DFT results

* Sc3Ga2N5 (I4/mmm), -1.2% biaxial strain in the (001) plane: DFT (PBE) calculated smallest direct gap 0.470 eV
* ordered NaTa<sub>0.5</sub>Nb<sub>0.5</sub>O<sub>3</sub> (P4/mmm): DFT (PBE) calculated smallest direct gap 2.013 eV
* B2NP (R3m), +3% biaxial strain in the (0001) plane, other dimensions held: HSE06@PBE calculated smallest direct gap 2.052 eV
* WMo3O12 (Pm), +1.5% uniaxial strain along [100], other dimensions held: HSE06@PBE calculated smallest direct gap 4.212 eV
* tetragonal calcium titanate perovskite, +2.25% uniaxial strain along [100]: r2SCAN meta-GGA calculated smallest direct gap 2.639 eV [measured: unstrained CaTiO3 (orthorhombic perovskite, Pnma): smallest direct gap 3.5 eV (Gamma-Gamma, approximate)]
* cubic cesium germanium iodide, on the lattice of RbGeI3: GW (G0W0 from PBE) calculated smallest direct gap 0.727 eV [measured: unstrained CsGeI3 (R3m): band gap 1.6 eV]
* ordered Ga<sub>0.5</sub>Al<sub>0.5</sub>Sb (Pmc2<sub>1</sub>), +5.4% shear strain between [100] and [010]: HSE06@PBE calculated smallest direct gap 0.748 eV
* ordered CuScS<sub>1.5</sub>Se<sub>0.5</sub> (C2): r2SCANh calculated smallest direct gap 2.157 eV
* ordered ZnSn<sub>0.5</sub>Ge<sub>0.5</sub>O<sub>3</sub> (R3), +2% uniaxial strain along [0001]: HSE06@PBE calculated smallest direct gap 3.942 eV
* ordered LiIn<sub>0.75</sub>Ga<sub>0.25</sub>Se<sub>2</sub> (R3m), +0.5% biaxial strain in the (0001) plane: DFT (PBE) (remark: doubtful: the gap is so narrow that the bands may be crossed or inverted) calculated smallest direct gap 0.098 eV
* PbCdS<sub>2</sub> (P3m1), on the lattice of PbCdSe2: DFT (PBEsol) calculated smallest direct gap 1.639 eV
* thallium hexachlorostannate (Tl<sub>2</sub>SnCl<sub>6</sub>) (Fm-3m), -1.2% biaxial strain in the (001) plane: r2SCAN meta-GGA calculated smallest direct gap 2.872 eV